{"compound": "Pt3PdS8", "space_group": "R-3m, no. 166", "system": "2D form, 1 layer", "method": "r2SCAN+D3(BJ)", "enthalpy of formation [eV/atom]": -0.37}
{"compound": "Be2HgZnS4", "space_group": "Cm, no. 8", "method": "r²SCAN", "enthalpy of formation [eV/atom]": -0.82}
{"compound": "Ag2CuAl4", "space_group": "Imm2, no. 44", "method": "PET-OMAD-S (machine-learned potential)", "enthalpy of formation [eV/atom]": -0.05}
{"compound": "Ag3Sn", "space_group": "P6_3/mmc, no. 194", "experiment": "Ag3Sn (Pmmn): formation enthalpy -18.76 kJ/mol, or -0.04862 eV/atom (298.15 K, solid-state EMF at 327-427 K)", "method": "r2SCAN-L", "enthalpy of formation [eV/atom]": 0.03}
{"compound": "Sb4As2Te3S", "space_group": "Cm", "method": "PET-OMat-S (machine-learned potential)", "remark": "doubtful: it includes the strain energy of another functional's geometry", "enthalpy of formation [eV/atom]": -0.05}
{"compound": "lithium hexachloroiridate(IV)", "space_group": "R-3, no. 148", "system": "2D form, 1 layer", "method": "rVV10", "enthalpy of formation [eV/atom]": -1.21}
{"compound": "Ga2Ge2O7", "space_group": "C2/c, no. 15", "method": "r²SCAN", "enthalpy of formation [eV/atom]": -1.93}
{"compound": "Nb2WMo8", "space_group": "C2/m, no. 12", "method": "PET-MAD-S 1.6 (machine-learned potential)", "enthalpy of formation [eV/atom]": -0.04}
{"compound": "Ag2SbTe2Se", "space_group": "Cmc21", "method": "TM", "remark": "doubtful: it includes the strain energy of another functional's geometry", "enthalpy of formation [eV/atom]": 0.07}
{"compound": "TiMnFeCo", "space_group": "F-43m, no. 216", "method": "PBEsol", "enthalpy of formation [eV/atom]": -0.22}
{"compound": "Y2Sc2Ag7Hg", "space_group": "P1, no. 1", "method": "PET-OMat-S (machine-learned potential)", "enthalpy of formation [eV/atom]": -0.33}
{"compound": "BaSrZnAl", "space_group": "R3m, no. 160", "method": "r2SCAN+SOC", "remark": "doubtful: it includes the strain energy of another functional's geometry", "enthalpy of formation [eV/atom]": -0.21}
{"compound": "CoPdNi2", "space_group": "P-6m2, no. 187", "method": "r²SCAN", "remark": "doubtful: it includes the strain energy of another functional's geometry", "enthalpy of formation [eV/atom]": 0.07}
{"compound": "Ta7Cr6", "space_group": "R-3m, no. 166", "method": "r²SCAN", "enthalpy of formation [eV/atom]": 0.08}
{"compound": "SrNi2Zn3", "space_group": "Cmcm, no. 63", "method": "PBEsol", "enthalpy of formation [eV/atom]": -0.26}
{"compound": "As2Te2S", "space_group": "C2/m, no. 12", "method": "LDA", "remark": "doubtful: it includes the strain energy of another functional's geometry", "enthalpy of formation [eV/atom]": -0.03}